Calculated properties

Crystal	Symmetry	System	experiment	Functional	Remark	Result
BaSrHf2O6	Fm-3m	-	-	PBE	-	theoretical smallest direct gap 3.703 eV
monoclinic Al3B5As8	Cm, No. 8	(010) plane strained biaxially by -2%	-	vdW-DF	-	density of states within about 0.4 eV of the Fermi level 0.050 states/eV per atom
trigonal CdHg3S2Se2	P3m1, No. 156	at a pressure of 8 GPa	-	r2SCAN	-	theoretical band gap 0.00 eV
tetragonal thallium monosulfide	I4/mcm, No. 140	-	band gap 0.9 eV	rSCAN	-	theoretical band gap 0.31 eV
W3MoS8	P-6m2	+0.5% uniaxial strain along [1-100]	Mo0.25W0.75S2 (alloy, P63/mmc): optical gap 1.9 eV (1 layer, reflectance contrast at room temperature)	GFN1-xTB (tight binding)	-	theoretical band gap 0.77 eV
LiAgCO3	Pm	-	-	MACE-MPA-0 (machine-learned potential)	-	shear modulus (Hill average) 10.35 GPa; Young's modulus (Hill average) 28.16 GPa
tetragonal SnZrTi2O8	P-4m2, No. 115	-	-	PBE	doubtful: it includes the strain energy of another functional's geometry	energy of formation -2.63 eV/atom
trigonal CrZr2CN2	P3m1, No. 156	at a pressure of 6 GPa	-	PBE	-	density of states at the Fermi level 0.119 states/eV per atom; spin polarisation near the Fermi level -99.74 %; largest spin moment on one atom 2.115 μB
tetragonal Ag2Cd	I4/mmm, No. 139	(001) plane strained biaxially by +0.75%	-	PBEsol	-	lattice constant a 3.411 Å; lattice constant c 9.160 Å; density 10.23 g/cm³; mean distance to the nearest neighbour 2.845 Å; shortest distance from Cd to its first shell of neighbours 2.864 Å; longest distance from Cd to its first shell of neighbours 3.411 Å
KBaTi2O6	P4/mmm	+1.6% biaxial strain in the (001) plane	-	WC	-	theoretical band gap 0.00 eV
orthorhombic lanthanum yttriate	-	relaxed from Pna2_1	-	r2SCAN	-	energy of formation -3.83 eV/atom
cubic Ge3N4 (trigermanium tetranitride)	I-43d, No. 220	-	Ge3N4 (phase not stated): formation enthalpy -68.2 kJ/mol (298 K)	PBE+D2	doubtful: it includes the strain energy of another functional's geometry	energy of formation -0.11 eV/atom
In4TeSeS2	P3m1	-	-	MACE-MPA-0+D3(BJ) (machine-learned potential)	-	volume 29.4 Å³/atom
HfZrO4	P-4m2	-	-	r2SCAN	doubtful: it includes the strain energy of another functional's geometry	energy of formation -3.75 eV/atom
VSeTe	-	sheet	-	PBE	-	largest spin moment on one atom 1.059 μB
hexagonal WS2 (tungsten(IV) sulfide)	P63/mmc, No. 194	uniaxial strain ∥ [1-100]: +4.5%	-	LDA	-	lowest optical phonon at the zone centre (negative if imaginary) 29.85 cm⁻¹
orthorhombic Zn3PAs	Cmme, No. 67	-	-	PET-MAD-S 1.6 (machine-learned potential)	-	volume 19.0 Å³/atom
trigonal MgZn3O4	P3m1, No. 156	(0001) plane strained biaxially by +0.8%	-	r2SCAN	-	lattice constant a 3.277 Å; lattice constant c 10.28 Å; density 4.940 g/cm³; mean distance to the nearest neighbour 1.979 Å; shortest distance from Zn to its first shell of neighbours 1.981 Å; longest distance from Zn to its first shell of neighbours 1.994 Å
orthorhombic InPO4 (indium orthophosphate)	Cmmm, No. 65	-	-	PBE	-	hole mass (harmonic mean over directions) 1.556 m_e; shear modulus (Hill average) 89.92 GPa; Young's modulus (Hill average) 233.7 GPa; Poisson's ratio (Hill average) 0.300; longitudinal speed of sound in a polycrystal 7.478 km/s
tetragonal diplatinum silicide	-	(001) plane strained biaxially by -0.5%	-	PBE	without LO-TO splitting	top optical phonon 335 cm-1
low cristobalite (silicon(IV) oxide)	-	(100) plane strained biaxially by +2%	unstrained SiO2 (amorphous, fused silica): band gap 9.0 eV (298 K)	HSE06@PBE	-	theoretical band gap 7.34 eV
orthorhombic Cd2Mg2S3Te	Pmmm, No. 47	at a pressure of 4 GPa	-	CHGNet 0.3.0 (machine-learned potential)	-	volume 20.7 Å³/atom
hexagonal WN (tungsten mononitride)	P63mc, No. 186	-	WN (P-6m2): bulk modulus 342 GPa (powder, hydrostatic volume compression)	PBEsol	-	bulk modulus 323 GPa
Sc4InGaN6	Pm	-	-	r2SCAN	-	mean electron mass 0.47 m_e